DFT results

Q: What does r2SCAN+D3(BJ) give for W2SSe2Te in P3m1 (P3m1 order with 10% unlike pairs)?
A: The volume is 21 Å³ per atom.

Task: estimate the PET-OMat-S (machine-learned potential) result for hexagonal AlHf4GeC2 in P-6m2.
Answer: bulk modulus 142 GPa

Q: What does revPBE give for SrCaTi2O6 in I-42m?
A: The computed direct gap Eg,dir is 2.333 eV.

Q: What does PET-OMat-S (machine-learned potential) give for hexagonal Sn2V in P6422?
A: The volume is 20 Å³ per atom.
Experimentally, Sn2V (Fddd) has a volume of 20.24 Å³/atom (diffraction).

Q: What does MACE-MPA-0 (machine-learned potential) give for Mg2CdZn2S5 in R3m?
A: The C44 is 17.40 GPa, the Voigt-Reuss-Hill Poisson ratio ν_VRH is 0.337, the polycrystalline P-wave velocity is 5.137 km/s, the polycrystalline transverse sound velocity is 2.550 km/s and the Debye temperature (elastic) is 301.4 K.

Q: What does SevenNet-l3i5 (machine-learned potential) give for tetragonal SnMg2PCl3 in P4/mmm?
A: The C44 is 18.69 GPa.

Q: What does DFT (PBE) give for monoclinic sodium iridate in C2/m (+2.25% strain applied along the [100] axis)?
A: The volume is 12 Å³ per atom.

Task: estimate the PET-OMAD-S (machine-learned potential) result for tetragonal PbSiGe2 in P-4m2 (same cell size and shape as SnSiGe2).
Answer: Voigt–Reuss–Hill shear modulus 23.21 GPa, modulus of elasticity (Hill average) 62.40 GPa, C11 103.5 GPa, C12 47.11 GPa, C13 52.17 GPa and C33 91.89 GPa